Calculated properties

Within r2SCAN, CsCl-type MoTa is found to have a DOS within ~0.2 eV of EF of 0.607 states/eV per atom, a Fermi-surface average of vF of 7.719 10⁵ m/s, a ħω_p (directional average) of 8.040 eV and a bulk resistivity × MFP, directional mean of 6.923 10⁻¹⁶ Ω m².
Within r2SCAN, beta-WB (Cmcm) is found to have a DOS within ~0.2 eV of EF of 0.373 states/eV per atom, a Fermi-surface average of vF of 7.040 10⁵ m/s, a ħω_p (directional average) of 7.477 eV and a bulk resistivity × MFP, directional mean of 7.151 10⁻¹⁶ Ω m².
N4Nb3V (P-6m2, #187) was studied in PBEsol, where its DOS within ~0.2 eV of EF equals 0.273 states/eV per atom.
MoSi2-type CuHf2 (I4/mmm, #139) was studied in PBE, where its DOS within ~0.2 eV of EF equals 0.496 states/eV per atom and its Fermi-surface average of vF equals 4.162 10⁵ m/s.
potassium (K) (Im-3m, #229) (under 3 GPa pressure) was studied in LDA, where its DOS within ~0.2 eV of EF equals 0.692 states/eV per atom, its Fermi-surface average of vF equals 7.774 10⁵ m/s, its ħω_p (directional average) equals 4.738 eV and its bulk resistivity × MFP, directional mean equals 16.98 10⁻¹⁶ Ω m². As measured, K (Im-3m) at ambient pressure has a plasma energy of 3.84 eV (300 K, extrapolated from infrared, Drude fit from infrared).
Within optB88-vdW, TaIrCo2 (P4/mmm) is found to have a DOS within ~0.2 eV of EF of 0.814 states/eV per atom and a Fermi-surface average of vF of 3.092 10⁵ m/s.
ordered In0.5Ga0.5P0.5Sb0.5 (P4mm, #99) was studied in AM05, where its DOS within ~0.2 eV of EF equals 0.355 states/eV per atom and its Fermi-surface average of vF equals 8.271 10⁵ m/s.
Au2Sc (I4/mmm, #139) was studied in PBEsol, where its DOS within ~0.2 eV of EF equals 0.349 states/eV per atom, its Fermi-surface average of vF equals 5.810 10⁵ m/s, its Hill-averaged shear modulus GH equals 53.32 GPa, its VRH-averaged elastic modulus E equals 141.9 GPa, its elastic stiffness constant C11 equals 166.7 GPa and its elastic stiffness constant C12 equals 132.0 GPa.
hexagonal magnesium diboride was studied in WC, where its DOS within ~0.2 eV of EF equals 0.236 states/eV per atom and its Fermi-surface average of vF equals 8.339 10⁵ m/s.
Within r2SCAN+rVV10, alpha-Sn (Fd-3m) (at 1.5 GPa) is found to have a DOS within ~0.2 eV of EF of 0.019 states/eV per atom.
Within PBE, Ga3Rh (Pm-3m, #221) (lattice parameters set to RhAl3 values) is found to have a DOS within ~0.2 eV of EF of 0.542 states/eV per atom.
L12 scandium trialuminide (Pm-3m, #221) was studied in r2SCAN, where its DOS within ~0.2 eV of EF equals 0.301 states/eV per atom, its Fermi-surface average of vF equals 7.839 10⁵ m/s, its ħω_p (directional average) equals 5.912 eV and its bulk resistivity × MFP, directional mean equals 13.27 10⁻¹⁶ Ω m².
Within LDA (VWN), Heusler Cu2InSc is found to have a DOS within ~0.2 eV of EF of 0.368 states/eV per atom and a Fermi-surface average of vF of 5.966 10⁵ m/s.
Within r2SCAN, B20 AlPt (P213, #198) (under 6 GPa pressure) is found to have a DOS within ~0.2 eV of EF of 0.148 states/eV per atom.
Within PBEsol, TiCuAl4 (I4/mmm) is found to have a DOS within ~0.2 eV of EF of 0.886 states/eV per atom, a Hill-averaged shear modulus GH of 44.13 GPa, a VRH-averaged elastic modulus E of 112.4 GPa, a ħω_p (directional average) of 4.139 eV, a free-carrier plasma energy in the ab plane of 3.707 eV and a Drude plasma energy ħω_p along the c axis of 4.890 eV.
SiOs (Pm-3m) was studied in PBEsol, where its DOS within ~0.2 eV of EF equals 0.131 states/eV per atom, its Hill-averaged shear modulus GH equals 141.8 GPa, its VRH-averaged elastic modulus E equals 369.4 GPa, its elastic stiffness constant C11 equals 616.7 GPa, its elastic stiffness constant C12 equals 159.0 GPa and its elastic stiffness constant C44 equals 101.9 GPa.
fluorite-type LuH2 (Fm-3m) was studied in AM05, where its DOS within ~0.2 eV of EF equals 0.191 states/eV per atom and its Fermi-surface average of vF equals 7.239 10⁵ m/s.
rock-salt lanthanum phosphide (+0.75% axial strain in the [001] direction) was studied in PBE, where its DOS within ~0.2 eV of EF equals 0.102 states/eV per atom.
Within vdW-DF-C09, CdTi2 (I4/mmm, #139) (ε_biax = +1.6% in the (001) plane) is found to have a DOS within ~0.2 eV of EF of 0.702 states/eV per atom, a Fermi-surface average of vF of 2.627 10⁵ m/s, a strain energy of 4.229 meV/atom and a half-trace of the in-plane stress tensor (compression negative) of 2.215 GPa.
AlB2-type niobium diboride (P6/mmm, #191) (+1% axial strain in the [0001] direction) was studied in rev-vdW-DF2, where its DOS within ~0.2 eV of EF equals 0.355 states/eV per atom, its Fermi-surface average of vF equals 8.121 10⁵ m/s, its strain energy equals 0.983 meV/atom and its applied uniaxial stress (σ > 0 for tension) equals 3.088 GPa.
Within r2SCAN, rock-salt zirconium nitride (applied [110]–[001] shear of +0.75%) is found to have a DOS within ~0.2 eV of EF of 0.327 states/eV per atom, a Fermi-surface average of vF of 10.36 10⁵ m/s, a ħω_p (directional average) of 8.906 eV, a bulk resistivity × MFP, directional mean of 6.632 10⁻¹⁶ Ω m², a strain energy of 0.294 meV/atom and a τ of 1.017 GPa. In the lab, ZrN (Fm-3m) shows a plasma energy of 7.66 eV (film, 295 K, Drude-Lorentz fit to published optical spectra).
Within r2SCAN, IrCuAl2 (P4/mmm) is found to have a DOS within ~0.2 eV of EF of 0.252 states/eV per atom, a Fermi-surface average of vF of 7.409 10⁵ m/s, a ħω_p (directional average) of 5.683 eV, a free-carrier plasma energy in the ab plane of 5.144 eV, a Drude plasma energy ħω_p along the c axis of 6.630 eV and a bulk resistivity × MFP, directional mean of 12.98 10⁻¹⁶ Ω m².
Cd4Sr (I4/mmm, #139) was studied in WC, where its DOS within ~0.2 eV of EF equals 0.497 states/eV per atom.
Within PBE, body-centered cubic vanadium (+1.5% biaxial strain in (110), no Poisson relaxation) is found to have a DOS within ~0.2 eV of EF of 1.855 states/eV per atom, a Fermi-surface average of vF of 3.762 10⁵ m/s, a ħω_p (directional average) of 7.828 eV, a bulk resistivity × MFP, directional mean of 3.593 10⁻¹⁶ Ω m², a strain energy of 7.157 meV/atom and a half-trace of the in-plane stress tensor (compression negative) of 5.458 GPa. In experiments on unstrained V (Im-3m), the plasma energy is 5.16 eV (Drude fit by eye to infrared optical constants).